r2SCAN+rVV10 gives a neutral vacant tellurium site (Vac_Te) (site 5 of 6) in a sheet of BiIn₂SbTe₆ (20 atoms/cell) a computed largest spacing between adjacent energy levels near the Fermi level of 0.357 eV and a computed gap between the highest occupied and lowest unoccupied levels of 0.357 eV.

TPSS gives BaTiO3 [Amm2] a computed largest spacing between adjacent energy levels near the Fermi level of 2.593 eV and a computed gap between the highest occupied and lowest unoccupied levels of 2.593 eV. Experiment gives BaTiO3 (perovskite, P4mm) a band gap of 3.3 eV (approximate).

HSE06 predicts that a lithium dopant on a mercury site (Li_Hg) in Cd₃HgS₃Se [Cm, no. 8] (sublattice concentration 1/4) has a computed largest spacing between adjacent energy levels near the Fermi level of 1.625 eV and a computed gap between the highest occupied and lowest unoccupied levels of 0.000 eV.

DD-RSH-CAM predicts that a neutral vacant oxygen site (Vac_O) (next to 1 Mn and 2 Ti) in MnO₄Ti [P2₁/c, no. 14] (36 atoms/cell) (remark: doubtful) has a computed largest spacing between adjacent energy levels near the Fermi level of 1.360 eV and a net spin magnetization integrated over the cell of 0.000 Bohr magnetons.

HSE06 gives a lead dopant on an antimony site (Pb_Sb) in RhSbZr [F4̄3m, no. 216] (12.5% Pb substitution) (remark: doubtful: differences from other cells or methods may come from unequal k-meshes, smearings or other settings) a computed largest spacing between adjacent energy levels near the Fermi level of 1.396 eV.

r2SCAN predicts that Cl substituting for S (site 1 of 3) in wurtzite-stannite Cu2ZnGeS4 [Pmn21] (1 in 16) has a computed largest spacing between adjacent energy levels near the Fermi level of 0.422 eV and a computed gap between the highest occupied and lowest unoccupied levels of 0.372 eV. In the lab, undoped Cu2ZnGeS4 (wurtz-stannite, Pmn21) shows a band gap of 2.14 eV (indirect, E parallel to b, extrapolated to 0 K, polarised optical absorption).

r2SCAN0 gives a neutral vacant fluorine site (Vac_F) (2-fold site) in cesium strontium fluoride [P4/mbm, no. 127] (30 atoms/cell) a computed largest spacing between adjacent energy levels near the Fermi level of 6.544 eV, a computed gap between the highest occupied and lowest unoccupied levels of 2.229 eV, a net spin magnetization integrated over the cell of 1 Bohr magnetons and a largest local spin magnetic moment μ_spin of 0.028 Bohr magnetons.

HSE06 predicts that a germanium dopant on a tellurium site (Ge_Te) in NiAs-type magnesium telluride [P6₃/mmc, no. 194] (2.78% Ge substitution) (remark: doubtful: the cells may be in different spin or electronic states, so their differences needn't come from the stated change) has a computed largest spacing between adjacent energy levels near the Fermi level of 0.437 eV and a computed gap between the highest occupied and lowest unoccupied levels of 0.437 eV. In experiments on undoped MgTe (phase not stated), the band gap is 3.49 eV.

rVV10 predicts that a neutral interstitial lithium atom (Liᵢ) in selenium [P2₁2₁2₁, no. 19] (32 atoms/cell) (remark: doubtful) has a computed largest spacing between adjacent energy levels near the Fermi level of 0.411 eV. In the lab, undoped Se (P3121) shows a band gap of 1.85 eV.

DD-PBE0 predicts that a neutral vacant gallium site (Vac_Ga) (site 6 of 7) in As₆Ga₇P [Cm, no. 8] (42 atoms/cell) has a computed largest spacing between adjacent energy levels near the Fermi level of 0.514 eV and a largest local spin magnetic moment μ_spin of 0.250 Bohr magnetons.

B3LYP gives a neutral Te-on-Zn antisite (site 4 of 6) in Zn6S4SeTe [Cm] (36-atom cell) a computed largest spacing between adjacent energy levels near the Fermi level of 1.500 eV and a computed gap between the highest occupied and lowest unoccupied levels of 1.500 eV.

sX-LDA gives Ba₃Hf₂MnO₉ [P3̄m1, no. 164] a computed largest spacing between adjacent energy levels near the Fermi level of 2.634 eV, a computed gap between the highest occupied and lowest unoccupied levels of 2.634 eV and a largest local spin magnetic moment μ_spin of 3.615 Bohr magnetons.

HSE06 predicts that a tin dopant on a scandium site (Sn_Sc) in orthorhombic perovskite scandium aluminate (sublattice concentration 1/8) has a computed largest spacing between adjacent energy levels near the Fermi level of 3.274 eV, a computed gap between the highest occupied and lowest unoccupied levels of 1.180 eV, a net spin magnetization integrated over the cell of 1 Bohr magnetons and a largest local spin magnetic moment μ_spin of 0.233 Bohr magnetons.

r2SCAN+D3(BJ) predicts that a neutral vacant strontium site (Vac_Sr) in CuLaSrTe₃ [P1̄, no. 2] (36 atoms/cell) has a computed largest spacing between adjacent energy levels near the Fermi level of 0.867 eV and a computed gap between the highest occupied and lowest unoccupied levels of 0.000 eV.

r2SCAN+D3(BJ) predicts that a mercury dopant on an antimony site (Hg_Sb) in CdSb₂Se₄ [C2/m, no. 12] (sublattice concentration 1/12) has a computed largest spacing between adjacent energy levels near the Fermi level of 0.755 eV and a computed gap between the highest occupied and lowest unoccupied levels of 0.000 eV.

r2SCAN+D3(BJ) predicts that a beryllium dopant on a boron site (Be_B) (site 1 of 4) in B₃Si [Imma, no. 74] (sublattice concentration 1/48) (remark: doubtful: the cell isn't fully relaxed) has a computed largest spacing between adjacent energy levels near the Fermi level of 0.927 eV and a computed gap between the highest occupied and lowest unoccupied levels of 0.000 eV. Experimentally, undoped B3Si (Imma) has a band gap of 2.0 eV (diffuse reflectance).

HSE06+D3(BJ) gives Ga₂In₂SSe₃ [P3m1, no. 156] a computed largest spacing between adjacent energy levels near the Fermi level of 1.093 eV and a computed gap between the highest occupied and lowest unoccupied levels of 1.093 eV.

sX-LDA gives a neutral vacant hydrogen site (Vac_H) in BaBr₂H [P2/m, no. 10] (32 atoms/cell) a computed largest spacing between adjacent energy levels near the Fermi level of 4.131 eV, a computed gap between the highest occupied and lowest unoccupied levels of 4.131 eV, a net spin magnetization integrated over the cell of 1 Bohr magnetons and a largest local spin magnetic moment μ_spin of 0.376 Bohr magnetons.

HSE06+D3(BJ) predicts that an arsenic dopant on a selenium site (As_Se) (site 1 of 3) in SSe₃W₂ [Pmm2, no. 25] (sublattice concentration 1/12) (remark: doubtful) has a computed largest spacing between adjacent energy levels near the Fermi level of 0.834 eV, a net spin magnetization integrated over the cell of 0.500 Bohr magnetons and a largest local spin magnetic moment μ_spin of 0.085 Bohr magnetons.

vdW-DF-cx gives a boron dopant on an oxygen site (B_O) in magnesium peroxide [Pa3̄, no. 205] (3.12% B substitution) a computed largest spacing between adjacent energy levels near the Fermi level of 1.980 eV and a computed gap between the highest occupied and lowest unoccupied levels of 0.000 eV. In the lab, MgO2 (Pa-3) shows an optical gap of 4.41 eV (nanostructure, UV-Vis absorption).

r2SCAN predicts that a neutral vacant cadmium site (Vac_Cd) (site 2 of 3) in Cd₆S₅Se [C2, no. 5] (36 atoms/cell) has a computed largest spacing between adjacent energy levels near the Fermi level of 1.557 eV and a computed gap between the highest occupied and lowest unoccupied levels of 0.000 eV.

HSE06 predicts that a neutral interstitial fluorine atom (Fᵢ) in potassium hexahydridosilicate [Fm3̄m, no. 225] (36 atoms/cell) has a computed largest spacing between adjacent energy levels near the Fermi level of 2.106 eV, a computed gap between the highest occupied and lowest unoccupied levels of 0.672 eV, a net spin magnetization integrated over the cell of 1 Bohr magnetons and a largest local spin magnetic moment μ_spin of 0.122 Bohr magnetons.

PBEsol predicts that Pb substituting for Al (site 2 of 6) in YInAl6N8 [Pm] (1 in 12) has a computed largest spacing between adjacent energy levels near the Fermi level of 0.928 eV and a computed gap between the highest occupied and lowest unoccupied levels of 0.000 eV.

PBEsol gives a neutral vacant scandium site (Vac_Sc) (site 2 of 5) in AlN₇Sc₅Y [Cm, no. 8] (28 atoms/cell) (remark: doubtful: the moment doesn't fit the electron count, so bands are partly filled on this k-mesh) a computed largest spacing between adjacent energy levels near the Fermi level of 0.585 eV and a computed gap between the highest occupied and lowest unoccupied levels of 0.000 eV.